| compound | symmetry | method | result | expt. |
|---|---|---|---|---|
| Y₃P₂Te | P6₃/mmc | r2SCAN+rVV10 | Y 4d orbital occupancy per atom 2.0; P 3p orbital occupancy per atom 4.0; mean energy of the filled phosphorus 3p states measured from the Fermi level -3.12 eV; Te 5s orbital occupancy per atom 1.6; mean energy of the filled tellurium 5s states measured from the Fermi level -12.18 eV; Te 5p orbital occupancy per atom 4.6 | - |
| Zn₂NF | Pna2₁ | r2SCAN | rigidity modulus 17.9 GPa; elastic modulus (E) 47.0 GPa; Poisson's ratio (μ) 0.32; mass per unit volume 4.20 g/cm^3; bulk modulus B 38.6 GPa; Ranganathan–Ostoja-Starzewski anisotropy index 1.5 | - |
| Ta₄Mo₂Ga₃C₃ | C2/c | r2SCAN | Ta 5d orbital occupancy per atom 3.9; mean energy of the filled tantalum 5d states measured from the Fermi level -3.77 eV; Mo 4d orbital occupancy per atom 5.2; mean energy of the filled molybdenum 4d states measured from the Fermi level -3.42 eV; Ga 4s orbital occupancy per atom 1.1; mean energy of the filled gallium 4s states measured from the Fermi level -6.96 eV | - |
| Ba2MnPtO6 | P-3m1 | r2SCAN+U | effective mass of electrons in the (001) plane 3.9 m₀; me*[001] 3.8 m₀ | - |
| BiSn₄Se₇ | Cm | r2SCAN+rVV10 | Drude plasma frequency 1.66 eV; rms band velocity at the Fermi level 2.68 ×10⁵ m/s; product of electrical resistivity ρ and carrier mean free path λ 53.3 ×10⁻¹⁶ Ω m²; ωp,min 0.78 eV; maximum plasma frequency 2.04 eV; resistivity scaling figure of merit ρλ for the best axis 36.9 ×10⁻¹⁶ Ω m² | - |
| LaCoSi3 | I4mm | r2SCAN | rigidity modulus 75.4 GPa; elastic modulus (E) 187 GPa; Poisson's ratio (μ) 0.24; mass per unit volume 5.60 g/cm^3; bulk modulus B 120 GPa; Ranganathan–Ostoja-Starzewski anisotropy index 0.01 | - |
| BaNi₂In₃ | Cmcm | r2SCAN | barium 5d density of states at the Fermi energy per eV per barium atom 0.67; nickel 3d density of states at the Fermi energy per eV per nickel atom 0.75; indium 5s density of states at the Fermi energy per eV per indium atom 0.029; indium 5p density of states at the Fermi energy per eV per indium atom 0.41 | - |
| Ni₂RuPd | P4/mmm | r2SCAN | E_form 0.1 eV per atom | - |
| Fr₃H₂I | P-3m1 | r2SCAN+rVV10 shifted to the HSE06 gap | zero-frequency electronic refractive index 1.78; high-frequency relative permittivity 3.16; refractive index at 589 nm 1.84; optical anisotropy Δn in the long-wavelength limit 0.024; optical birefringence at 589 nm 0.030; V-number 17 | - |
| Mg₁₄CoFeO₁₆ | P4/mmm | r2SCAN+U | average Bader volume of Mg 4.5 Å3; average Bader volume of Co 8.8 Å3; average Bader volume of Fe 9.0 Å3; average Bader volume of O 13.7 Å3 | - |
| Sm₉Ga₄ | I4/m | r2SCAN | V/N 28 Å³/atom | volume = 27.86 Å³/atom (diffraction) |
| Sr₂Zn₂Ga₃ | C2/m | r2SCAN | magnitude of the Zn quadrupole coupling constant 13.1 MHz; highest NQR transition frequency for Zn 3.52 MHz | - |